Computed values

formula & space group & case & expt. & method & result \\
\hline
GeLi₂Se₄Zn & #121 & - & GeLi2Se4Zn (Pc): volume = 23.15 Å³/atom (296 K, diffraction) & HSE06 & volume per atom 23 Å3/atom \\
GeO₈Sr₆ & #225 & - & - & HSE06 & formation energy from the elements -2.6 eV per atom \\
Ag₃InSr₂ & #8 & - & - & HSE06 & DOS near EF (about ±0.2 eV) 0.480 states/eV per atom; Hill shear modulus 15.07 GPa; VRH-averaged elastic modulus E 39.95 GPa; VRH Poisson's ratio 0.326; speed of sound (longitudinal, polycrystalline) 3.069 km/s; transverse elastic wave velocity in the polycrystal 1.560 km/s \\
Ba₃InO & #221 & (001) in-plane biaxial strain of +2% & - & TM & volume per atom 33 Å3/atom \\